Simulation summary

1. orthorhombic Mg<sub>2</sub>ZnCd<sub>2</sub>O<sub>5</sub> (#44): LDA cell volume per atom 13.2 Å³ per atom
2. rhombohedral Mg<sub>3</sub>Al<sub>2</sub>Se<sub>6</sub> (#146): optPBE-vdW cell volume per atom 27.0 Å³ per atom
3. triclinic MgGa<sub>2</sub>SeS<sub>2</sub>Te (#1): r²SCAN cell volume per atom 25.6 Å³ per atom
4. TaCo2Al (Fm-3m), -2.25% biaxial strain in the (001) plane: LDA (remark: doubtful) cell volume per atom 12.3 Å³ per atom
5. orthorhombic InGa<sub>3</sub>As<sub>2</sub>Sb<sub>2</sub> (#38), at 4 GPa: r2SCAN+D4 cell volume per atom 25.4 Å³ per atom
6. hexagonal Fe<sub>3</sub>Sn, +2.4% biaxial strain in the (0001) plane: SCAN cell volume per atom 14.4 Å³ per atom; vs experimental value: unstrained Fe3Sn (P63/mmc): volume 13.98 Å³/atom (diffraction)
7. MgYAg2 (P4/mmm): r²SCAN cell volume per atom 21.1 Å³ per atom
8. stannite Ag2ZnSiSe4 (I-42m): PBEsol cell volume per atom 23.5 Å³ per atom
9. anti-ThCr2Si2-type Er<sub>2</sub>BiO<sub>2</sub>: PBEsol cell volume per atom 19.9 Å³ per atom
10. tetragonal VNi<sub>8</sub> (#139): r²SCAN cell volume per atom 10.6 Å³ per atom
11. tetragonal PdAuIn<sub>2</sub> (#123): PBEsol cell volume per atom 18.3 Å³ per atom
12. InAl7N5AsP2 (Pm), +2% uniaxial strain along [010]: PBEsol cell volume per atom 14.6 Å³ per atom
13. monoclinic Ag<sub>2</sub>BiSbSe<sub>4</sub> (#10): PBEsol cell volume per atom 23.3 Å³ per atom
14. tetragonal Ti<sub>2</sub>Pt<sub>2</sub>Ni<sub>2</sub>InAl (#115), at 3 GPa: MACE-MPA-0 (machine-learned potential) cell volume per atom 14.7 Å³ per atom
15. monoclinic HfZrTa<sub>2</sub>Se<sub>8</sub> (#12): rVV10 cell volume per atom 24.3 Å³ per atom
16. rhombohedral ordered Ge<sub>0.875</sub>Si<sub>0.125</sub> (#160): r²SCAN cell volume per atom 22.4 Å³ per atom